DFT results

- CoNi₃ in R3̄m: LDA V/N 10.0 Å³ per atom
- Ba3ZrTi2O9 in P4mm, +3% uniaxial strain along [100]: rigid-ion Morse (force field) (remark: doubtful) V/N 13.7 Å³ per atom
- TaW3S2Se6 in Pm, +1.5% uniaxial strain along [001]: LDA V/N 19.4 Å³ per atom
- GeSi₂ in Imm2, (001) in-plane biaxial strain of +0.8%: PET-OMAD-S (machine-learned potential) V/N 21.0 Å³ per atom
- ZnBe2N2 in P-3m1: PBEsol V/N 7.7 Å³ per atom
- GeSi₅ in P2/m: LDA V/N 19.9 Å³ per atom
- ordered Ta₀.₅Nb₀.₅Fe₂Al in R3̄m: MACE-MPA-0 (machine-learned potential) V/N 13.0 Å³ per atom
- RbPb₂I₅ in I4/mcm: PET-MAD-S 1.6 (machine-learned potential) V/N 40.5 Å³ per atom
- Mn in Im3̄m, at a pressure of 6 GPa: PBEsol V/N 10.3 Å³ per atom; vs lab value: Mn (I-43m) at ambient pressure: volume 12.21 Å³/atom (298 K, diffraction)
- Fe4CoPdNi2 in Amm2: PET-OMat-S (machine-learned potential) V/N 12.0 Å³ per atom
- InP in I4/mcm: PBE V/N 21.6 Å³ per atom; vs lab value: InP (F-43m): volume 25.27 Å³/atom (diffraction)
- Zr₃Ta₅C₈ in R3̄m, uniaxially strained by +0.8% along [0001]: PBEsol V/N 11.6 Å³ per atom
- K₄AgAuBi₂ in C2/m: PBE+D3(BJ) V/N 34.2 Å³ per atom
- Al₆P₅As in P3m1, (0001) in-plane biaxial strain of -1%: CHGNet 0.3.0 (machine-learned potential) V/N 21.1 Å³ per atom
- NaCo₅O₃F₅ in Cm, uniaxially strained by -3% along [010]: SevenNet-0 (machine-learned potential) (remark: not the ground state) V/N 12.0 Å³ per atom
- KBiO2 in R-3m: r2SCAN V/N 17.5 Å³ per atom; vs lab value: KBiO2 (C2/c): volume 18.92 Å³/atom (diffraction)
- GaAl₂As₃ in P3m1, uniaxially strained by -0.8% along [11̄00]: GFN1-xTB (tight binding) V/N 22.4 Å³ per atom
- W2TeMoO12 in Pmmm, at 1.5 GPa: PBEsol V/N 13.6 Å³ per atom
- YZnGaO₄ in R3m, (101̄0) in-plane biaxial strain of -0.8%: SevenNet-0 (machine-learned potential) V/N 12.7 Å³ per atom
- SnSiO4 in F-43m, at 2 GPa: rigid-ion Morse (force field) V/N 22.1 Å³ per atom
- ordered SnS₀.₅Se₀.₅ in Pmn2₁: PBEsol V/N 24.6 Å³ per atom
- ZrSi₅N₈ in I4̄: PET-MAD-S 1.6 (machine-learned potential) V/N 10.5 Å³ per atom
- ordered ZrGe₀.₅Si₀.₅O₄ in I4̄, (001) in-plane biaxial strain of -2%: rigid-ion Morse (force field) V/N 10.0 Å³ per atom
- Cs₂AgYF₆ in P4/mmm, P4/mmm atomic arrangement with 33% mixed pairs: PBE V/N 21.8 Å³ per atom
- RuNiGe₂ in Pmn2₁, (010) in-plane biaxial strain of -1%: PBEsol V/N 13.8 Å³ per atom
- LiAg₂Cl₆ in P321: SevenNet-0 (machine-learned potential) V/N 24.1 Å³ per atom
- double perovskite La₂CrFeO₆ in R3̄, uniaxially strained by +3% along [11̄00]: MACE-MPA-0+D3(BJ) (machine-learned potential) V/N 12.3 Å³ per atom
- GaAl2Sb3 in P3m1: PBE+D3 V/N 29.7 Å³ per atom
- ordered SrHf₀.₅Ti₀.₅O₃ in P4/mmm: PBEsol V/N 12.8 Å³ per atom
- ordered Si₂.₅Ge₀.₅N₄ in Pm, uniaxially strained by -1.2% along [010]: GFN1-xTB (tight binding) V/N 11.5 Å³ per atom
- S in P3₁21: CHGNet 0.3.0 (machine-learned potential) V/N 37.9 Å³ per atom; vs lab value: S (Fddd): volume 25.32 Å³/atom (diffraction)
- stannite-type Cu₂CdSnSe₄: PET-OMat-S (machine-learned potential) V/N 25.3 Å³ per atom; vs lab value: volume 24.26 Å³/atom (diffraction)